Calculated properties

According to r2SCAN with spin-orbit coupling, ilmenite sodium bismuthate (donors: 10, acceptors: 10, bias: 0.3) has a computed excess of its least direct gap over that gap of 0.13 eV and a density-of-states mass of the n side's electrons of 0.43 mₑ. At the r2SCAN level, a (210)-oriented surface of A15 Mo3Os (#223) shows a work function of 4.5 eV. At the r2SCAN level, C2ScTa (#166) shows a density of 8.87 g/cm³, an energy above competing phases of -38 meV/atom, a cohesive energy of 7.63 eV/atom and a states at Fermi level of 0.12 per eV per atom. At the r2SCAN+U level, CuO6Y3 (#2) shows a density of 5.50 g/cm³ and an energy above competing phases of 34 meV/atom. According to Boltzmann equation in the hybrid HSE06, SiTeY2 (#166) (remark: without scattering by electrons; metallic, and in good metals electrons carry most of the heat; the lattice part leaves out scattering by electrons, so may be too high) has a ratio of the best direction's lattice thermal conductivity to the worst's at 300 K by the Boltzmann equation in HSE06 of 1.06, a lattice thermal conductivity in its worst direction at 300 K by the Boltzmann equation in HSE06 of 12.24 W/(m K) and a mean lattice thermal conductivity at 300 K by the Boltzmann equation in HSE06 of 12.49 W/(m K). According to r2SCAN's bands fitted to HSE06's (with spin-orbit coupling), MgS4Zn3 (#215) has a band gap of the bands used, in HSE06 with spin-orbit coupling of 3.60 eV. According to r2SCAN+rVV10, the (105) surface of In4Sb3Se (I4/mmm) has a work function of 4.4 eV. At the AMSET without the carriers' screening of phonons (r2SCAN's bands fitted to HSE06's, with spin-orbit coupling) level, chalcopyrite-type zinc germanium phosphide shows a mobility of holes at 900 K by AMSET of 67 cm²/(V s), a Seebeck coefficient with 10¹⁹ holes per cm³ at 900 K by AMSET of 479 μV/K, a mobility of holes at 900 K by AMSET along the second-best axis of 65 cm²/(V s), a rate at which polar phonons scatter holes in the pure crystal at 900 K of 46.1 per ps, a share of polar phonons in the pure crystal's scattering of holes at 900 K of 83 % and a conductivity with 10¹⁹ holes per cm³ at 900 K by AMSET of 76 S/cm. According to r2SCAN, Ba9In4 (#87) has a mean ε2 of the transitions between bands from 800 to 2500 nm of 22.2, a mean absorption of a small sphere in water from 700 to 1350 nm of 7.9 μm² per μm³ and a mean absorption of a small sphere in water from 400 to 700 nm of 27.1 μm² per μm³. According to r2SCAN+U, a (011)-oriented surface of NiCrO4·H2O (#15) has a surface energy of 0.5 J/m2. According to r2SCAN, LuNiO3 (Pnma) has a bulk modulus of 208 GPa. At the PBEsol level, the (10-1) surface of Mo2S3 (P21/m) shows a surface energy of 0.3 J/m2. According to r2SCAN+U+rVV10, Ge2Te3 (#162) (remark: without scattering by electrons) has a lattice thermal conductivity along a at 300 K by the Boltzmann equation in r2SCAN+U of 2.40 W/(m K), a lattice thermal conductivity along b at 300 K by the Boltzmann equation in r2SCAN+U of 2.40 W/(m K), a lattice thermal conductivity along c at 300 K by the Boltzmann equation in r2SCAN+U of 0.95 W/(m K), a mean lattice thermal conductivity with one isotope of each element at 300 K by the Boltzmann equation in r2SCAN+U of 1.93 W/(m K) and a lattice thermal conductivity in its best direction at 300 K by the Boltzmann equation in r2SCAN+U of 2.40 W/(m K). According to r2SCAN+rVV10, Bi3CsHg (#63) has a magnetic moment of 0.0 μB/atom. At the HSE06 level, Cu2HgS4Si (#121) shows a computed band gap of 1.6 eV. According to r2SCAN, CaZn2Se3 (Cc) has a volume of 26 Å³/atom. At the r2SCAN+rVV10 level, cubic hafnium oxide shows a density of 10.88 g/cm³, an energy above competing phases of 71 meV/atom and a cohesive energy of 7.92 eV/atom. Measurements on it find a density of 10.43 g/cm³ (cubic). Measurements on HfO2 (monoclinic, P21/c) find a cohesive energy of 7.6959 eV per atom (0 K). According to r2SCAN, CeFe2Ga8 (#55) has a largest atomic moment of 2.04 μB, a magnetisation of 0.00 T and a size of the spin polarisation at Fermi level of 0.00 %. At the rev-vdW-DF2 level, GaAsSe (Pnma) shows a magnetic moment of 0.0 μB/atom. At the r2SCAN level, CaCuFS (#129) shows a density of 4.29 g/cm³, an energy above competing phases of 3 meV/atom and a cohesive energy of 4.73 eV/atom. According to r2SCAN, AlGePr (#109) (remark: 4f moments left out) has a magnetic moment of 0.0 μB/atom. In the lab, it shows a net moment of 0.767 μB/atom (along c, at a low temperature, from the magnetisation, on a single crystal). At the r2SCAN level, CoCuGe2Hf2 (#11) shows a bulk modulus of 156 GPa. According to isotropic Eliashberg theory in r2SCAN, Sr2Ag5Al5 (Pmmm) has a superconducting temperature by isotropic Eliashberg theory of 0.3 K. According to r2SCAN, Cd2O4Zr (#12) has a formation energy of -2.2 eV/atom. At the r2SCAN level, a (01-1)-oriented surface of BrDyMoO4 (#2) shows a surface energy of 0.5 J/m2. According to anisotropic Eliashberg theory in r2SCAN, N5Sc4Ti (#139) has a superconducting temperature by anisotropic Eliashberg theory in r2SCAN, with any correction for spin-orbit coupling of 13.0 K. At the r2SCAN level, a (110)-oriented surface of BIr6Mg2 (#225) shows a surface energy of 2.2 J/m2. At the r2SCAN level, ferric titanate (Fe2TiO5) (#15) shows a density of 4.81 g/cm³, an energy above competing phases of 35 meV/atom and a cohesive energy of 5.78 eV/atom. Experiment gives it a density of 4.81 g/cm³ (monoclinic, V3O5 type, single crystal, directly measured density, not X-ray). At the HSE06 level, Bi4CaO9 (#36) shows a computed band gap of 1.1 eV. At the r2SCAN level, Rh2SiZr (#62) shows a formation energy of -1.0 eV/atom. At the r2SCAN level, YFe4P12 (Im-3) shows a volume of 14 Å³/atom. According to G0W0 from r2SCAN, Y4PdCd (F-43m) has a lifetime of electrons at 2 eV by G0W0 of 3.38 fs, an inelastic mean free path of electrons at 2 eV by G0W0 of 0.3 nm, an inelastic mean free path of electrons at 5 eV by G0W0 of 0.1 nm, a lifetime of holes at 2 eV by G0W0 of 2.0 fs and an inelastic mean free path of holes at 2 eV by G0W0 of 0.5 nm.